Computed values

LDA run on Ge finished: V/N = 21.8 Å³ per atom [measured: volume 22.63 Å³/atom (298 K, diffraction)]
GGA-PBE run on Cd3Al2O6 in R3m finished: V/N = 13.0 Å³ per atom
GGA-PBEsol run on BaSrZr2O6 in P4/mmm finished: V/N = 14.3 Å³ per atom
GGA-PBEsol run on MnFeNiO4 in No. 74 finished: V/N = 9.8 Å³ per atom
PET-OMat-S (machine-learned potential) run on NiAs-type MnSe in P63/mmc, +1% biaxial strain in the (0001) plane finished: V/N = 19.5 Å³ per atom [measured: unstrained MnSe (P63mc): volume 24.70 Å³/atom (diffraction)]
GGA-PBE run on Mn7Pd4Cu17 in P4mm finished: V/N = 13.2 Å³ per atom
r²SCAN run on GaAlP2 in No. 156, P = 8 GPa finished: V/N = 18.9 Å³ per atom
GGA-PBEsol run on Ba2HfZrSe6 in No. 164 finished: V/N = 27.4 Å³ per atom
MACE-MPA-0 (machine-learned potential) run on half-Heusler ZrCoBi, -0.5% strain applied along the [001] axis finished: V/N = 19.9 Å³ per atom
r²SCAN run on TaNbGe4 in F222 finished: V/N = 16.2 Å³ per atom
Buckingham (force field) run on TiO2-II in Pbcn, +0.5% uniaxial strain along [001] finished: V/N = 10.0 Å³ per atom [measured: unstrained TiO2 (P42/mnm): volume 10.39 Å³/atom (diffraction)]
GGA-PBEsol run on Ti3VO6 in No. 6, -2% strain applied along the [010] axis finished: V/N = 10.3 Å³ per atom
GGA-PBE run on V6Cu2CO in No. 123, +1.5% isotropic strain within the (001) plane finished: V/N = 12.3 Å³ per atom
SevenNet-l3i5 (machine-learned potential) run on BaSrRu2O6 in No. 123 finished: V/N = 13.0 Å³ per atom
PBE+D3(BJ) run on CaH2O2 in P-3m1, +0.75% biaxial strain in the (0001) plane finished: V/N = 10.7 Å³ per atom [measured: unstrained CaH2O2 (P-3m1): volume 10.96 Å³/atom (diffraction)]
Stillinger-Weber (force field) run on Cd2SSe in R3m finished: V/N = 26.2 Å³ per atom
GGA-PBEsol run on WMoN2 in P-3m1 finished: V/N = 9.9 Å³ per atom
LAK run on RuNi2Ge6 in No. 164 finished: V/N = 16.5 Å³ per atom
GGA-PBEsol run on YScInN3 in Imm2 finished: V/N = 12.7 Å³ per atom
CHGNet 0.3.0 (machine-learned potential) run on Ru in No. 229 finished: V/N = 14.3 Å³ per atom [measured: Ru (P63/mmc): volume 13.57 Å³/atom (diffraction)]
PET-OMAD-S (machine-learned potential) run on Al3P2As in P3m1 finished: V/N = 21.2 Å³ per atom
GGA-PBE run on MgFePd in No. 74 finished: V/N = 15.9 Å³ per atom
GGA-PBEsol run on CoAg in No. 187, -1.2% strain applied along the [1-100] axis finished: V/N = 13.7 Å³ per atom
GGA-PBEsol run on zinc-blende AlP in No. 216, -4.5% strain applied along the [110] axis finished: V/N = 20.0 Å³ per atom
r²SCAN run on Hg3Cd in No. 194 finished: V/N = 25.4 Å³ per atom
MACE-MPA-0 (machine-learned potential) run on Mg2PBr in R-3m finished: V/N = 22.0 Å³ per atom
PET-OMat-S (machine-learned potential) run on Zn3Ge2 in No. 127 finished: V/N = 18.6 Å³ per atom
LDA run on PbBi2ZrO6 in R3, R3 order with 100% unlike pairs finished: V/N = 15.1 Å³ per atom
GGA-PBEsol run on HfGeW2O10 in No. 25, -3% isotropic strain within the (001) plane finished: V/N = 12.0 Å³ per atom
LDA run on ferroelectric LiTaO3 in No. 161, +2.4% isotropic strain within the (11-20) plane finished: V/N = 10.5 Å³ per atom [measured: unstrained LiTaO3 (R3c): volume 10.56 Å³/atom (diffraction)]
PW91 run on VNbCB in No. 160, +3% strain applied along the [0001] axis finished: V/N = 10.9 Å³ per atom
rigid-ion Morse (force field) run on BaFe2TiO6 in R3, +1% uniaxial strain along [0001] finished: V/N = 11.9 Å³ per atom